Calculated properties

Calculations on POFCl$_{2}$ [P2$_{1}$/c] with GW (G0W0@HSE06) yield a calculated minimum direct energy gap of 9.450 eV.
With HISS, we obtain for Ba3SrTa2O9 [P-3m1] a calculated minimum direct energy gap of 5.928 eV.
Calculations on orthorhombic cadmium diphosphide with HSE06 yield a calculated minimum direct energy gap of 2.475 eV. When CdP2 (P43212) is measured, the band gap is 2.02 eV (single crystal, 293 K).
With r2SCAN+D3(BJ), we obtain for MgNbVO2F8 [Cm] (+3.6% uniaxial strain along [100], other dimensions held) a calculated minimum direct energy gap of 3.156 eV.
With HSE06, we obtain for PbZnS$_{2}$ [Pmn2$_{1}$] (in the HgZnS$_{2}$ lattice) (remark: doubtful: a control may not isolate what it is meant to, or may not be quite as described) a calculated minimum direct energy gap of 2.126 eV.
With HSE06, we obtain for MgLu$_{2}$GeO$_{6}$ [R3] (-1.2% (0001) biaxial strain) a calculated minimum direct energy gap of 6.353 eV.
Calculations on LaAl2LuO6 [P3m1] with WC yield a calculated minimum direct energy gap of 2.430 eV.
With mBJ, we obtain for SnGe$_{6}$Si [I$\bar{4}$] (+1% (001) biaxial strain) a calculated minimum direct energy gap of 0.670 eV.
With HISS, we obtain for Hf$_{5}$S$_{3}$Se$_{5}$Te$_{2}$ [P3m1] (+3% (0001) biaxial strain) a calculated minimum direct energy gap of 1.161 eV.
Calculations on SnSi$_{2}$ [I$\bar{4}$m2] with GW (G0W0@r2SCAN) yield a calculated minimum direct energy gap of 0.804 eV.
Calculations on Cs$_{2}$YbCl$_{4}$ [I4/mmm] (at 4.5 gigapascals) with N12 (remark: 4f levels left out) yield a calculated minimum direct energy gap of 5.819 eV.
Calculations on antiperovskite Sr3NSb [Pm-3m] (-3% biaxial strain in the (001) plane) with HSE06 yield a calculated minimum direct energy gap of 0.714 eV. Experiment gives Sr3NSb (Pm-3m) an optical gap of 1.15 eV (at an unstated temperature, by diffuse reflectance, on a powder).
With DD-RSH-CAM, we obtain for CsInMo2O8 [P-3m1] a calculated minimum direct energy gap of 8.415 eV.
With HSE06, we obtain for bismuth oxyselenide [I4/mmm] a calculated minimum direct energy gap of 2.142 eV.
Calculations on Cu$_{2}$CdGeSeSTe$_{2}$ [Cm] with HSEsol yield a calculated minimum direct energy gap of 0.597 eV.
Calculations on anatase titania [I4$_{1}$/amd] (ε = +1.5% along [110], all other strain components zero) with rev-vdW-DF2 yield a calculated minimum direct energy gap of 2.309 eV. As measured, unstrained TiO2 (anatase, I41/amd) has a smallest direct gap of 3.5 eV.